DFT results

## strontium tin telluride (SrSnTe2) (Fd-3m)
HSEsol results
calculated minimum direct energy gap: 2.00 eV
D_calc: 5.62 g cm⁻³
E_hull (compound itself excluded from the hull): 60 meV per atom

## Sr3SiO5 (I4/mcm)
HSE06 results
calculated minimum direct energy gap: 5.59 eV

## Th3ON2Te2 (P-4m2)
HSE06 results
calculated minimum direct energy gap: 1.22 eV
calculated band gap in the presence of spin-orbit coupling: 0.63 eV

## zinc phosphide (ZnP2) (P21/c)
HSE06 results
calculated minimum direct energy gap: 1.55 eV
experiment: ZnP2 (P43212): smallest direct gap 2.46 eV (at an unstated temperature)

## magnesium cadmium telluride (MgCd3Te4) (Amm2)
HSE06 results
calculated minimum direct energy gap: 1.91 eV
calculated band gap in the presence of spin-orbit coupling: 1.63 eV

## indium gallium arsenide (InGaAs2) (I-42d)
HSE06 results
calculated minimum direct energy gap: 0.77 eV
calculated band gap in the presence of spin-orbit coupling: 0.66 eV
experiment: Ga0.5In0.5As (alloy, F-43m): band gap 0.75 eV, band gap 0.81 eV

## iridium sulfide (IrS2) (Pnma)
HSE06 results
calculated minimum direct energy gap: 1.18 eV
experiment: optical gap 0.9 eV (300 K, direct)

## rubidium copper hafnium sulfide (RbCuHfS3) (Cmcm)
HSE06 results
calculated minimum direct energy gap: 1.67 eV
calculated band gap in the presence of spin-orbit coupling: 1.65 eV
experiment: band gap 1.7 eV (powder, diffuse reflectance)

## Cu2HgGeTeS3 (Cm)
HSE06 results
calculated minimum direct energy gap: 0.91 eV
D_calc: 5.84 g cm⁻³
E_hull (compound itself excluded from the hull): 61 meV per atom

## TlAlAs2S5 (P1)
HSE06 results
calculated minimum direct energy gap: 2.91 eV
calculated band gap in the presence of spin-orbit coupling: 2.42 eV

## GaSe (C2/m)
HSE06 results
calculated minimum direct energy gap: 2.06 eV
calculated band gap in the presence of spin-orbit coupling: 2.04 eV
experiment: GaSe (phase not stated): band gap 2.01 eV; GaSe (ε, P-6m2): smallest direct gap 2.03 eV (single crystal, optical absorption)

## Pb8Fe2O11 (P4/nnc)
HSE06 results
calculated minimum direct energy gap: 2.66 eV

## HgMoSe2 (P-6m2)
HSE06 results
calculated minimum direct energy gap: 0.68 eV
calculated band gap in the presence of spin-orbit coupling: 0.63 eV

## RbNbTe2 (P63/mmc)
HSE06 results
calculated minimum direct energy gap: 1.03 eV
calculated band gap in the presence of spin-orbit coupling: 0.88 eV

## Ge4SiS6 (Cc)
HSE06 results
calculated minimum direct energy gap: 2.33 eV
calculated band gap in the presence of spin-orbit coupling: 2.15 eV

## Ge(SO4)2 (P21/c)
HSE06 results
calculated minimum direct energy gap: 4.50 eV
D_calc: 3.44 g cm⁻³
E_hull (compound itself excluded from the hull): 24 meV per atom
experiment: Ge(SO4)2 (phase not stated): density 3.92 g/cm³

## Ge3N4 (P31c)
HSE06 results
calculated minimum direct energy gap: 3.77 eV

## LiLa2BiO6 (P21/c)
HSE06 results
calculated minimum direct energy gap: 4.24 eV
D_calc: 7.16 g cm⁻³
E_hull (compound itself excluded from the hull): 32 meV per atom

## Co2ScO2(BO3) (Pbam)
HSE06 results
calculated minimum direct energy gap: 4.18 eV

## AlSiO3 (P-31m)
HSE06 results
calculated minimum direct energy gap: 7.20 eV

## magnesium cadmium sulfide (Mg2CdS3) (Cmc21)
HSE06 results
calculated minimum direct energy gap: 3.69 eV
D_calc: 3.02 g cm⁻³
E_hull (compound itself excluded from the hull): 8 meV per atom

## CaMn2AsN (Cmcm)
HSE06 results
calculated minimum direct energy gap: 1.58 eV

## PbSi2O6 (P-31m)
PBE0 results
calculated minimum direct energy gap: 3.79 eV
calculated band gap in the presence of spin-orbit coupling: 3.63 eV
D_calc: 6.91 g cm⁻³
E_hull (compound itself excluded from the hull): 98 meV per atom

## Li3GeBO5 (Pna21)
B3LYP results
calculated minimum direct energy gap: 6.97 eV
calculated band gap in the presence of spin-orbit coupling: 6.92 eV
D_calc: 3.35 g cm⁻³

## lanthanum indium oxide (LaInO3) (R3c)
HSE06 results
calculated minimum direct energy gap: 4.37 eV
calculated band gap in the presence of spin-orbit coupling: 4.36 eV

## Al3SbTe3 (C2221)
HSE06 results
calculated minimum direct energy gap: 1.89 eV

## intermetallic LiZrPtIn (F-43m)
HSE06 results
calculated minimum direct energy gap: 2.11 eV
calculated band gap in the presence of spin-orbit coupling: 1.46 eV

## Na4Sn3GeP4 (P3m1)
HSE06 results
calculated minimum direct energy gap: 1.34 eV

## CsAlOTe (Cmcm)
HSE06 results
calculated minimum direct energy gap: 3.23 eV
calculated band gap in the presence of spin-orbit coupling: 3.02 eV

## Bi3Ge5BPoO18 (P1)
r2SCANh results
calculated minimum direct energy gap: 4.35 eV
D_calc: 6.30 g cm⁻³
E_hull (compound itself excluded from the hull): 42 meV per atom

## strontium zirconium nitride (SrZr4N6) (Cmcm)
HSE06 results
calculated minimum direct energy gap: 1.42 eV
calculated band gap in the presence of spin-orbit coupling: 1.42 eV

## BP (P63mc)
HSE06 results
calculated minimum direct energy gap: 3.77 eV
D_calc: 3.00 g cm⁻³
E_hull (compound itself excluded from the hull): -302 meV per atom
experiment: BP (F-43m): smallest direct gap 4.25 eV (film, photo- and electroreflectance); BP (sphalerite, F-43m): density 2.97 g/cm³ (theoretical (X-ray) density)